crystal; symmetry; system; functional; remark; result; lab value
zincblende InAs; F-43m; Mg at the In position, 1 in 16; GGA-PBEsol; -; "a-axis length 6.069 Å; mean distance between the dopant and its 4 nearest neighbours 2.592 Å; ΔV_atom/V_atom -0.451 %"; -
In3Ga3As5Sb; Cm; Si at the As position (site 2 of 5), 1 in 15; GGA-PBE; -; "a-axis length 14.13 Å; unit-cell edge length b 4.209 Å; unit-cell edge length c 12.29 Å; mean distance between the dopant and its 4 nearest neighbours 2.497 Å; ΔV_atom/V_atom -0.397 %"; -
MnAuSb; F-43m; Cr substituting for Mn, 1 in 8; GGA-PBEsol; not the ground state; "a-axis length 6.344 Å; mean distance between the dopant and its 4 nearest neighbours 2.786 Å; ΔV_atom/V_atom 0.166 %"; -
half-Heusler ScPtSb; -; -; r2SCAN meta-GGA; -; a-axis length 6.357 Å; a = 6.312 Å (powder)
ordered Mg0.25Zn0.75O; P3m1; Ga at the Zn position (site 2 of 3), under -2% of biaxial strain in the (0001) plane, 1 in 12; GGA-PBEsol; -; "a-axis length 3.186 Å; unit-cell edge length c 10.63 Å; mean distance between the dopant and its 4 nearest neighbours 1.887 Å; ΔV_atom/V_atom 0.566 %"; -
demicheleite-(Cl) (BiSCl); -; Ge at the Bi position, 1 in 8; PBE+D3(BJ); -; "a-axis length 7.794 Å; unit-cell edge length b 3.964 Å; unit-cell edge length c 9.731 Å; mean distance between the dopant and its 5 nearest neighbours 2.675 Å; ΔV_atom/V_atom -0.778 %"; -
Y2AlSi2; C2/m; As substituting for Si, 1 in 14; r2SCAN meta-GGA; -; "a-axis length 7.059 Å; unit-cell edge length b 8.712 Å; unit-cell edge length c 4.060 Å; mean distance between the dopant and its 3 nearest neighbours 2.660 Å; ΔV_atom/V_atom 0.302 %"; -
Fe3CoB4; Imm2; -; GGA-PBEsol; -; "a-axis length 2.893 Å; unit-cell edge length b 2.915 Å; unit-cell edge length c 14.71 Å; mass density 7.222 g/cm3; mean NN distance 1.949 Å; avg. distance from Co to its 7 NNs 2.097 Å"; -
Au2ZnSnTe4; I-42m; In at the Sn position, 1 in 4; GGA-PBEsol; -; "a-axis length 6.259 Å; unit-cell edge length c 12.56 Å; mean distance between the dopant and its 4 nearest neighbours 2.814 Å; ΔV_atom/V_atom -0.436 %"; -
AlTaO4; P2/c; -; GGA-PBEsol; -; "a-axis length 4.530 Å; unit-cell edge length b 5.456 Å; unit-cell edge length c 4.888 Å; mass density 7.478 g/cm3; mean NN distance 1.901 Å; interaxial angle β in the conventional cell 91.41 °"; AlTaO4 (alumotantite, Pbcn): density = 7.47 g/cm³
Hf2SnSiO8; I-4m2; Ge substituting for Si, 1 in 4; GGA-PBEsol; -; "a-axis length 6.707 Å; unit-cell edge length c 6.405 Å; mean distance between the dopant and its 4 nearest neighbours 1.763 Å; ΔV_atom/V_atom 0.766 %"; -
In3Al4P3As4; R3m; Ge at the P position (site 3 of 3), 1 in 12; GGA-PBEsol; -; "a-axis length 4.079 Å; unit-cell edge length c 69.98 Å; mean distance between the dopant and its 4 nearest neighbours 2.535 Å; ΔV_atom/V_atom 0.389 %"; -